PBEsol gives GaSc2YN4 (R-3m) (keeping the YSc2InN4 lattice) a calculated minimum direct band gap of 1.430 eV.
PBE predicts that Nb2SrBa3O9 (P-3m1) ((0001) in-plane biaxial strain of +3%, no out-of-plane cell relaxation) (remark: doubtful) has a hole effective mass (harmonic mean over directions) of 1.890 m₀ and a strain-induced change in total energy of 19.27 meV per atom.
PBE predicts that Co6TiZnC2 (P4/mmm) (remark: doubtful) has a DOS within ~0.2 eV of E_F of 0.398 states/eV per atom.
MACE-MPA-0 (machine-learned potential) predicts that Sn2CdPbS4 (C2/m) has a polycrystalline shear modulus in the Voigt-Reuss-Hill approximation of 17.23 GPa, an isotropic Young's modulus in the Voigt–Reuss–Hill (VRH) scheme of 42.77 GPa, a Voigt-Reuss-Hill Poisson ratio ν_VRH of 0.241, a polycrystalline longitudinal elastic wave velocity v_l of 3.000 km s⁻¹, a polycrystalline transverse sound velocity of 1.752 km s⁻¹ and a Debye temperature from elastic constants of 197.0 K.
PBE predicts that Hf3PbBa2O9 (P4/mmm) ((110) in-plane biaxial strain of +1.5%, no out-of-plane cell relaxation) has a mean distance to the closest neighbouring atom of 2.279 Å, a shortest bond length from Pb to its first coordination sphere of 2.960 Å and a maximum first-shell Pb–neighbour separation r_max of 3.004 Å.
HSE06@PBE gives HgBaO2 (R-3m) (under uniaxial strain of +2.4% in the [1-100] direction) a calculated minimum direct band gap of 4.155 eV.
r2SCAN gives PtRhMo6 (P4/mmm) a calculated VBM–CBM gap of 0.00 eV.
PBE gives wurtzite boron monophosphide (P6_3mc) (remark: without LO-TO splitting) a highest Γ-point phonon frequency of 797 cm⁻¹. Measurements on BP (zinc blende, F-43m) find a highest zone-centre phonon of 794 cm⁻¹ (300 K, Raman scattering).
r2SCAN+rVV10 gives scandium(III) oxide (Sc2O3) (C2/m) an energy relative to the Pna21 phase of -16.78 meV per atom.
PBE gives ordered Mg0.5Cd0.5Te (R3m) (remark: doubtful) an orientationally averaged electronic relative permittivity ε_r,∞ of 6.989 and an isotropically averaged refractive index n(λ → ∞) of 2.644.
PBE+U predicts that Mn3Li5P4O16 (Pm) has a ΔH_f of -2.63 eV per atom.
PET-MAD-S 1.6 (machine-learned potential) gives GeSi5C5Sn (Cm) (remark: without LO-TO splitting) a highest Γ-point phonon frequency of 815 cm⁻¹.